First-principles data

r2SCAN meta-GGA predicts that ScMg11 [P-62m, No. 189] (spin polarisation off) has a V/N of 22.8 Å³ per atom.
In experiments on ScSb (Fm-3m), the volume is 25.14 Å³/atom (diffraction). r2SCAN+rVV10 gives rock-salt scandium antimonide a V/N of 25.1 Å³ per atom.
r2SCAN+rVV10 predicts that Bi5Pd2Ge3Sb5O30 [C2] has a V/N of 12.8 Å³ per atom.
r2SCAN meta-GGA predicts that L12 Ni3Ge has a V/N of 11.0 Å³ per atom.
r2SCAN+rVV10 predicts that Cu2Ge3As2Te2 [Imm2, No. 44] has a V/N of 23.9 Å³ per atom.
r2SCAN meta-GGA predicts that Hf4Ru3CuSb4 [P-43m, No. 215] has a V/N of 20.4 Å³ per atom.
r2SCANh predicts that ordered ZnI2.5Cl0.5 [Pmma, No. 51] has a V/N of 39.6 Å³ per atom.
r2SCAN+rVV10 predicts that MgCd2Sb2 [I41/acd, No. 142] has a V/N of 29.7 Å³ per atom.
In experiments on SrRuO3 (Pnma), the volume is 12.08 Å³/atom (diffraction). r2SCAN meta-GGA predicts that SRO [C2/c, No. 15] has a V/N of 12.5 Å³ per atom.
r2SCAN+rVV10 predicts that MgSb2Te2Se2 [R-3m, No. 166] has a V/N of 28.2 Å³ per atom.
r2SCAN meta-GGA predicts that rock-salt germanium arsenide has a V/N of 19.4 Å³ per atom.
r2SCAN meta-GGA predicts that Mg2ZnN2 [P3m1, No. 156] has a V/N of 11.3 Å³ per atom.